First-principles data

Measurements on unstrained Bi2O2Se (I4/mmm) find a hole mass of 0.3 m_e (single crystal, transverse, ARPES). Within PBE+D4, Bi2O2Se [I4/mmm] (+0.75% biaxial strain in the (001) plane) is found to have a hole effective mass m_h* harmonically averaged over directions of 0.486 m_e, a total energy per atom referenced to zero strain of 1.305 meV per atom and an average of the two in-plane principal stresses (tension taken as positive) of 1.470 GPa.